[r2SCAN+rVV10] thorium carbide ThC8 (Pmmm, No. 47): heat of formation = 0.03 eV/atom
[DFT (PBE)] cesium iron vanadium oxide CsFeVO4 (I-4, No. 82): highest magnetic moment on any atom = 3.12 Bohr magnetons, magnetic polarization J = 0.32 T, abs(P(E_F)) = 100 %, energy by which FM order is favored over the best competing order = 38 meV per magnetic atom
[r2SCAN+rVV10] nickel palladium oxide NiPdO3 (R-3, No. 148): heat of formation = -0.85 eV/atom
[r2SCAN meta-GGA] NbRu2Be intermetallic (Fm-3m, No. 225): volume per atom = 13.5 Å3/atom
[r2SCAN meta-GGA] tantalum iron germanide TaFeGe (Pnma, No. 62): bulk modulus K = 185 GPa
[HSE06 hybrid DFT] Mn3SeS2 (Immm, No. 71): highest magnetic moment on any atom = 4.45 Bohr magnetons, magnetic polarization J = 0.00 T, energy by which FM order is favored over the best competing order = -69 meV per magnetic atom
[r2SCAN+U] BeFe2SCl4 (I41/amd, No. 141): volume per atom = 21.9 Å3/atom
[r2SCAN+D4] (C2H8N)2(Br2)Br2 (C2/m): magnetic moment = 0.00 μ_B/atom
[optB86b-vdW] SiH2F2 (Fmm2, No. 42): crystallographic density D_x = 1.69 g/cm3, decomposition energy ΔE_d (compound minus competing phases) = 22 meV atom⁻¹
[r2SCAN+D3] lanthanum copper iodide La2CuI2 (R-3m, No. 166): highest magnetic moment on any atom = 0.13 Bohr magnetons, magnetic polarization J = 0.06 T, abs(P(E_F)) = 21 %, energy by which FM order is favored over the best competing order = 9 meV per magnetic atom
[r2SCAN meta-GGA] lutetium copper aluminum oxide Lu2CuAlO5 (P-6m2, No. 187): crystallographic density D_x = 7.58 g/cm3, decomposition energy ΔE_d (compound minus competing phases) = 60 meV atom⁻¹, cohesive energy per atom = 6.48 eV/atom
[r2SCAN meta-GGA] cesium sodium lead chloride CsNa2Pb2Cl7 (P4/mmm, No. 123): heat of formation = -1.74 eV/atom
[r2SCAN meta-GGA] Sr3Mn4Si2As2 (I4/mmm, No. 139): magnetic moment = 0.00 μ_B/atom
[r2SCAN meta-GGA] silver aluminum telluride Ag2Al4Te7 (C2, No. 5): heat of formation = -0.48 eV/atom
[r2SCAN meta-GGA] FeSbO3 (Ima2, No. 46): heat of formation = -1.47 eV/atom
[HSE06 hybrid DFT] tetragonal Rb2TeI6 (P4/mnc, No. 128): calculated band gap = 1.97 eV [observed: optical gap 1.43 eV (optical)]
[DFT (PBEsol)] Cu4AsTe3 (Cmm2): heat of formation = 0.01 eV/atom
[HSE06 hybrid DFT] RbCd(NO2)3 (R3): calculated direct gap E_g^dir = 4.19 eV
[r2SCAN+rVV10] strontium iron phosphide SrFe2P2 (I4/mmm, No. 139): heat of formation = -0.80 eV/atom
[r2SCAN meta-GGA] lithium niobium nitride LiNbN2 (P3, No. 143): calculated direct gap E_g^dir = 2.11 eV
[r2SCAN meta-GGA] silver rhenium oxide Ag3ReO5 (P-3, No. 147): volume per atom = 15.7 Å3/atom
[r2SCAN+rVV10] lithium mercury bromide LiHg2Br5 (Cm, No. 8): magnetic moment = 0.00 μ_B/atom
[HSE06 hybrid DFT] cesium silver hydride CsAgH2 (I-42d, No. 122): magnetic moment = 0.00 μ_B/atom
[DFT (PBE)] LaPd3Be (Pm-3m): heat of formation = -0.65 eV/atom